Relaxed structures from a DFT study of Mo on Hf's site in HfSiO4 (I41/amd)

They can include metastable forms and reference structures, such as a clean host or a free molecule. Learned potentials proposed many of the starting structures, and made any amorphous part.

A periodic cell (Hf15MoO64Si16, net moment 2 μB), relaxed in DD-RSH-CAM with forces of up to 0.20 eV/Å left:
96
Lattice="6.5812 -6.5812 5.9708 6.5812 6.5812 5.9708 -6.5812 -6.5812 5.9708" pbc="T T T"
O -1.209 -1.642 2.661
O 1.211 -1.642 2.661
Si 0.001 -1.638 3.728
Hf 3.285 1.641 3.736
O 3.333 -2.847 4.162
O 3.315 -0.44 4.165
O 0.001 -2.835 4.818
O 0 -0.432 4.799
Hf 0.001 -4.922 5.227
Si 3.35 -1.644 5.241
O -4.486 -4.953 5.634
O 4.488 -4.954 5.635
O -2.082 -4.933 5.648
O 2.084 -4.934 5.648
O 2.087 1.646 5.64
O 4.499 1.654 5.643
O 2.127 -1.649 6.305
O 4.558 -1.644 6.33
Si -3.291 -4.938 6.718
Si 3.293 -4.938 6.718
Hf 0.002 -1.639 6.702
Si 3.293 1.647 6.717
Hf 6.583 4.955 6.717
Mo 6.582 -1.526 6.866
O 0.001 -6.13 7.122
O 6.582 -6.118 7.143
O 6.583 -3.686 7.09
O 6.582 0.48 7.136
O 6.582 2.87 7.132
O 0.001 -3.727 7.15
O -3.295 -6.14 7.798
O 3.296 -6.14 7.799
O -3.287 -3.733 7.795
O 3.289 -3.733 7.795
O 3.312 0.436 7.785
O 3.284 2.852 7.794
Hf -3.281 -8.227 8.22
Hf 3.283 -8.227 8.219
Si 0.001 -4.944 8.215
Si 6.582 -4.88 8.184
Hf 3.28 -1.645 8.205
Si 6.582 1.682 8.221
O -1.199 -8.178 8.624
O 1.201 -8.179 8.625
O -1.202 -1.646 8.619
O 1.204 -1.646 8.619
O 5.406 -1.628 8.608
O 7.758 -1.627 8.608
O -1.199 -4.967 9.296
O 1.201 -4.967 9.296
O 5.381 -4.901 9.275
O 7.783 -4.901 9.275
O 5.376 1.667 9.29
O 7.788 1.667 9.29
Si 0.001 -8.277 9.715
Hf 3.298 -4.938 9.706
Si 0.001 -1.655 9.701
Si 6.582 -1.633 9.726
Hf 3.28 1.645 9.701
Hf 9.884 1.647 9.701
O 3.251 -9.428 10.132
O 3.268 -7.021 10.136
O 3.299 -2.848 10.113
O 9.865 -2.848 10.113
O 3.312 -0.447 10.113
O 9.853 -0.447 10.112
O 0 -9.599 10.569
O 0 -2.869 10.765
O 6.583 -2.84 10.781
O 0.001 -0.463 10.788
O 6.582 -0.426 10.78
O 0.002 -7.143 10.889
Hf 0.001 -11.508 11.181
Si 3.233 -8.226 11.212
Hf 0.001 -4.949 11.202
Hf 6.582 -4.932 11.189
Si 3.296 -1.646 11.195
Si 9.868 -1.646 11.195
O 2.084 -4.928 11.613
O 4.496 -4.936 11.611
O 2.024 -8.226 12.3
O 4.457 -8.23 12.276
O 2.091 -1.643 12.268
O 4.499 -1.645 12.273
O 8.665 -1.645 12.272
O 11.074 -1.643 12.268
Si 3.29 -4.934 12.688
Hf 6.582 -1.641 12.713
O 6.582 -6.148 13.077
O 6.582 -3.735 13.121
O 3.27 -6.145 13.756
O 3.298 -3.73 13.765
Hf 3.302 -8.226 14.175
Si 6.582 -4.962 14.177
O 5.361 -5.02 15.226
O 7.804 -5.019 15.226
